Formula, Space group, System, Functional, Remark, Cell volume per atom [Å3/atom], measured
CoCu, R-3m, at 2 GPa, MACE-MPA-0 (machine-learned potential), -, 11.3, -
NbMoCr₂N₂ (niobium molybdenum chromium nitride), P4mm, (001) in-plane biaxial strain of -0.5%, SevenNet-l3i5 (machine-learned potential), -, 11.1, -
CoPt₃Ni₂Si₃ (cobalt platinum nickel silicide), Imm2, +1.5% axial strain in the [001] direction, r²SCAN, -, 13.4, -
intermetallic ScMnIr₄, F4̄3m, -, rMS-RPBEl, not the ground state, 16.2, -
Fe4IrIn5, P4/mmm, -, SevenNet-l3i5 (machine-learned potential), doubtful: it relaxed to a cell whose proportions differ from the given one's by over 8%, 16.2, -
Ni₈SbP₂, C2/m, -, PET-OMat-S (machine-learned potential), -, 12.1, -
Bi₂Sb₂Se₃Te₃, R3̄m, "R3̄m ordering, 0% unlike pairs", r2SCAN+D3(BJ), -, 30.8, -
Cs₄KCuO₂S, P4/mmm, -, SevenNet-l3i5 (machine-learned potential), -, 34.9, -
C₆H₂B₂Cl₂O₄, P1̄, under an applied pressure of 1 GPa, r2SCAN+D4, -, 11.9, "C6H2B2Cl2O4 (P-1) at ambient pressure: volume = 13.04 Å³/atom (100 K, diffraction)"
Sc₂O₃ (scandium oxide), Pbca, (100) in-plane biaxial strain of +3.6%, PBEsol, -, 11.8, "unstrained Sc2O3 (Ia-3): volume = 11.89 Å³/atom (296 K, diffraction)"
B2 VRu, Pm3̄m, under an applied pressure of 8 GPa, HSE06, -, 12.8, VRu (Pm-3m) at ambient pressure: volume = 13.50 Å³/atom (diffraction)
Ti3Sn, Pm-3m, -0.8% biaxial strain in the (001) plane, LDA, -, 16.8, -